Calculated properties

Crystal	Space group	Case	Theory	Remark	Result	experimental value
ordered Ta0.5Nb0.5As0.5P0.5	Imm2, No. 44	-1.5% isotropic strain within the (001) plane	MACE-MPA-0 (machine-learned potential)	-	atomic volume 16.3 Å³ per atom	-
PbGeMo2Te6	R3, No. 146	+1% isotropic strain within the (0001) plane	rev-vdW-DF2	-	perpendicular strain ε_⊥ along the (0001) normal -1.456 %	-
Mo4Re	C2/m, No. 12	+0.5% isotropic strain within the (001) plane	PET-OMat-S (machine-learned potential)	-	atomic volume 15.7 Å³ per atom	-
fluorite-type cobalt disilicide	Fm-3m, No. 225	pressurized to 6 GPa	LAK	-	average DOS within approximately ±0.2 eV of the Fermi level 0.316 states/eV per atom; Fermi-surface average of v_F 7.933 10⁵ m/s	-
scandium orthotantalate	I-4m2, No. 119	-	DFT-r2SCAN	-	formation energy -3.48 eV/atom	-
ordered Na0.25Li1.75O	R-3m, No. 166	-	DFT-PBE	-	atomic volume 13.0 Å³ per atom	-
BiScSTe2	-	nanosheet, biaxial strain ε_∥ = +3%	DFT-HSE06	doubtful: the step to a band edge, which was taken from another method's bands, may not hold here	calculated band gap 1.37 eV	-
RuCo4Si10	R-3m, No. 166	-	DFT-PBE	-	formation energy -0.43 eV/atom	-
δ-hafnium(III) nitride	-	-	DFT-r2SCAN	-	atomic volume 11.6 Å³ per atom	volume = 11.53 Å³/atom (diffraction)
tungsten(IV) sulfide	P21/c, No. 14	-2% [001] uniaxial strain	PET-OMAD-S (machine-learned potential)	-	atomic volume 16.5 Å³ per atom	unstrained WS2 (R3m): volume = 17.74 Å³/atom (diffraction)
CaLaNi2O5	P4/mmm, No. 123	-	PBE+U	-	a-axis length 3.884 Å; c-axis length 7.662 Å	-
wurtzite indium mononitride	P63mc, No. 186	-	DFT-r2SCAN	-	G_Hill 56.50 GPa; polycrystalline Young's modulus (Hill) 149.4 GPa; elastic stiffness coefficient c11 223.2 GPa; elastic stiffness coefficient c12 110.7 GPa; elastic stiffness coefficient c13 91.41 GPa; elastic stiffness coefficient c33 227.9 GPa	C12 = 104 GPa (wurtzite, 300 K); InN (P63mc): C11 = 225 GPa (film, grazing-incidence inelastic x-ray scattering), C13 = 108 GPa (film, grazing-incidence inelastic x-ray scattering), C33 = 265 GPa (film, grazing-incidence inelastic x-ray scattering)
hcp copper	-	+3% isotropic strain within the (11-20) plane	DFT-PBEsol	doubtful	perpendicular strain ε_⊥ along the (11-20) normal -1.988 %	-
MgZnO2	P-6m2	-	DFT-PBE	-	G_Hill 51.20 GPa; polycrystalline Young's modulus (Hill) 135.9 GPa; elastic stiffness coefficient c11 184.4 GPa; elastic stiffness coefficient c12 120.8 GPa; elastic stiffness coefficient c13 94.82 GPa	-
zinc blende cadmium monosulfide	F-43m, No. 216	-	PET-OMAD-S+D3(BJ) (machine-learned potential)	-	atomic volume 24.0 Å³ per atom	volume = 24.81 Å³/atom (diffraction)
AlBAs2	R3m, No. 160	+3% [0001] uniaxial strain, lateral dimensions fixed	PET-OMAD-S (machine-learned potential)	without LO-TO splitting	maximum zone-center phonon frequency (no LO-TO splitting) 589 1/cm	-